DFT results

| formula | symmetry | system | method | calculated E_g^dir [eV] | observed |
|---|---|---|---|---|---|
| (11-20) CuPt-ordered In2PAs surface | R3m, #160 | thickness t = 8.5 Å | PBE0@PBE | 2.314 | - |
| (010) monoclinic Be4Mg2P3N surface | Cm, #8 | thickness t = 5.3 Å | GGA-PBEsol | 0.745 | - |
| (101) tetragonal InNaTe2 surface | I4/mcm, #140 | thickness t = 10.8 Å | PBEsol+D3(BJ) | 1.090 | - |
| (11-20) rhombohedral Sr2OS surface | R-3m, #166 | thickness t = 7.8 Å | PBE0@PBE | 3.955 | - |
| trigonal Ga3InP4 | P3m1, #156 | - | HSE06@PBE | 1.548 | - |
| (100) tetragonal BiBaO2Br surface | I4mm, #107 | thickness t = 4.1 Å | HSE06 hybrid DFT | 3.894 | - |
| monoclinic Ga4Se3S | Cm, #8 | - | DFT-LDA | 0.857 | - |
| (10-10) trigonal Zn3Si2GeN6 surface | P31m, #157 | thickness t = 4.7 Å | DFT-LDA | 1.059 | - |
| GaRbF4 | - | slab model of the (100) surface, approximately 7 Å thick, indexed in the ordered unit cell, with Br on the outermost F sites | GGA-PBE | 4.274 | - |
| (100) monoclinic NbAlO4 surface | C2/m, #12 | thickness t = 11.6 Å | HSE06@PBE | 5.448 | - |
| rhombohedral Bi2Se3 | R-3m, #166 | 2D sheet, 1L | PBEsol+D3(BJ) | 1.277 | Bi2Se3 (tetradymite-type, 6 quintuple layers, R-3m): optical gap = 0.5 eV (few layers, film, 6 layers, optical absorption) |
| (110) β-cristobalite SiO2 surface | I-42d, #122 | thickness t = 5.3 Å | PBE0@PBE | 6.809 | bulk SiO2 (P42/mnm): optical gap = 8.75 eV (single crystal, 290 K, optical absorption threshold) |